Calculated properties

r2SCAN meta-GGA gives KC₃O₄N₃ (C2/m, monoclinic) a volume of 12.6 Å³ per atom. Experiment gives it a volume of 12.27 Å³/atom (93 K, diffraction).